Computed values

Task: estimate the GGA-PBEsol result for rhombohedral LiICl2 (space group R-3m, No. 166) (remark: doubtful: it relaxed to a cell whose proportions differ from the given one's by over 8%).
Answer: electron effective mass 1.57 electron masses

Task: estimate the r²SCAN result for triclinic Cs6B2AsP3 (space group P1, No. 1) (remark: doubtful).
Answer: hole mass (harmonic mean over directions) 1.601 m_e

Q: What does r²SCAN give for CsBiN (space group C2/m)?
A: The lattice constant a is 9.455 Å, the lattice constant b is 5.446 Å, the lattice constant c is 9.239 Å, the density is 5.192 g/cm³, the mean distance to the nearest neighbour is 2.527 Å and the mean distance from Bi to its 3 nearest neighbours is 3.168 Å.

In experiments on unstrained NiSi (Pnma), the volume is 12.09 Å³/atom (diffraction).
Task: estimate the SCAN+rVV10 result for B20 NiSi (biaxially strained by -1% in the (001) plane).
Answer: volume 10.9 Å³ per atom

Q: What does MACE-MPA-0 (machine-learned potential) give for tetragonal Ir4CuAl3 (space group P4/mmm, No. 123)?
A: The elastic constant C44 is 134.7 GPa, the Poisson's ratio (Hill average) is 0.309, the longitudinal speed of sound in a polycrystal is 5.364 km/s, the transverse speed of sound in a polycrystal is 2.818 km/s and the elastic Debye temperature is 394.0 K.

Task: estimate the BEEF-vdW result for Ni9In2Sb (space group P-3m1).
Answer: formation energy -0.10 eV per atom

Q: What does PET-MAD-S 1.6+D3(BJ) (machine-learned potential) give for trigonal AlPSiS (space group P3m1, No. 156) (remark: without LO-TO splitting)?
A: The highest zone-center phonon is 505 cm⁻¹.

Q: What does HSE06+D3(BJ) give for monoclinic ordered MoS1.2Se0.8 (space group Cm, No. 8)?
A: The calculated band gap is 1.42 eV.